Simulation summary

Al2MgO4 spinel; r2SCAN+D3; bulk modulus 204 GPa; vs measured: bulk modulus = 194 GPa (spinel, high-pressure structure study)
hcp Gd; r2SCANh; bulk modulus 39 GPa; vs measured: bulk modulus = 38.3 GPa (measurement temperature between 1 and 300 K)
huntite-type GdFe3B4O12; r2SCAN, Reuss's bound, as under hydrostatic pressure; bulk modulus 171 GPa
Cs2AgBiBr6 (Fm-3m); BEEF-vdW; bulk modulus 18 GPa; vs measured: bulk modulus = 27.3 GPa
alpha-GaAgO2; optB86b-vdW; bulk modulus 148 GPa; vs measured: bulk modulus = 172 GPa (delafossite, powder, high-pressure X-ray diffraction)
paraelectric SbSI (Pnma, no. 62); vdW-DF3-opt2; bulk modulus 22 GPa
SnMn3 (P6_3/mmc, no. 194); r2SCANh; bulk modulus 70 GPa; vs measured: bulk modulus = 64.5 GPa (hexagonal kagome, antiferromagnetic, single crystal, 300 K, resonant ultrasound spectroscopy)
AlTa4C3 (P6_3/mmc, no. 194); r2SCANh; bulk modulus 258 GPa; vs measured: bulk modulus = 261 GPa (powder, anvil cell compression)
FeGe(OH)6 (P1); revPBE; bulk modulus 61 GPa; vs measured: FeGe(OH)6 (tetragonal stottite, P42/n): bulk modulus = 78.4 GPa (single crystal, 300 K, high-pressure single-crystal X-ray diffraction)
pyrite CoS2; DFT-PBE; bulk modulus 118 GPa; vs measured: bulk modulus = 118.3 GPa (cattierite, single crystal, isothermal, linear P-V fit to 3.6 GPa, static compression)
Na3Li(SO4)2·6H2O (R3c, no. 161); r2SCAN+rVV10; bulk modulus 37 GPa
zinc-blende GaAs (F-43m, no. 216); PET-OMat, Reuss's bound at 300 K, on a structure that the potential relaxed and DFT didn't; bulk modulus 58 GPa; vs measured: bulk modulus = 75.3 GPa (298 K, adiabatic)
B2 AlRu (Pm-3m, no. 221); r2SCAN+rVV10; bulk modulus 227 GPa; vs measured: bulk modulus = 208 GPa
LiI (Fm-3m, no. 225); rev-vdW-DF2; bulk modulus 22 GPa; vs measured: bulk modulus = 18.83 GPa (298 K, adiabatic)
Be4B (P4/nmm, no. 129); r2SCAN+D3; bulk modulus 145 GPa; vs measured: bulk modulus = 123 GPa (298 K, adiabatic)
bertrandite (Be4Si2O9H2); hybrid DFT (HSE06); bulk modulus 79 GPa; vs measured: bulk modulus = 70 GPa (bertrandite, single crystal, isothermal, static compression)
rock-salt RbI (Fm-3m, no. 225); r2SCAN+D3; bulk modulus 12 GPa; vs measured: bulk modulus = 10.6 GPa (rocksalt, 293 K)
RhSb3 (Im-3, no. 204); OFR2; bulk modulus 102 GPa; vs measured: bulk modulus = 95 GPa (skutterudite)
β-AgI; HSE06+D3; bulk modulus 33 GPa; vs measured: bulk modulus = 24 GPa (295 K)
cubic perovskite SrGeO3; MS2; bulk modulus 182 GPa; vs measured: bulk modulus = 194 GPa (powder X-ray diffraction in a diamond anvil cell)
hcp Cd; rVV10; bulk modulus 40 GPa; vs measured: bulk modulus = 46.7 GPa (300 K)
Cr3Si-type Mo3Si; vdW-DF2; bulk modulus 212 GPa
CePO4 (P2_1/c, no. 14); r2SCAN+U, Reuss's bound at 300 K; bulk modulus 111 GPa; vs measured: bulk modulus = 121 GPa (polycrystal)
O'3-NiNaO2; HSEsol, Reuss's bound, as under hydrostatic pressure; bulk modulus 135 GPa; vs measured: bulk modulus = 119.6 GPa (monoclinic Jahn-Teller distorted layered, 290 K, high-pressure neutron powder diffraction)
Y-124 (Cu4YBa2O8); PBE+D3; bulk modulus 113 GPa; vs measured: bulk modulus = 120 GPa (adiabatic)
rock-salt BaS; PBE+D3; bulk modulus 45 GPa; vs measured: bulk modulus = 55.1 GPa (high-pressure X-ray diffraction)
chalcopyrite GaCuTe2; r2SCAN+rVV10; bulk modulus 58 GPa; vs measured: bulk modulus = 51.5 GPa (from speeds of sound)
cubic Hf3N4; MS2; bulk modulus 262 GPa; vs measured: bulk modulus = 250 GPa (cubic Th3P4 type, approximate, preliminary, pressure derivative fixed at 4)
1T-TiSe2 (P-3m1, no. 164); HSE06+D3; bulk modulus 46 GPa
MnBi2Te4 (R-3m, no. 166); r2SCAN+D3 (remark: D3 may have made this false); bulk modulus 32 GPa
LiNaHSiB3O8 (P2_1/c, no. 14); BEEF-vdW; bulk modulus 58 GPa
clinopyroxene FeCaSi2O6; BEEF-vdW; bulk modulus 97 GPa; vs measured: bulk modulus = 118 GPa (hedenbergite, adiabatic)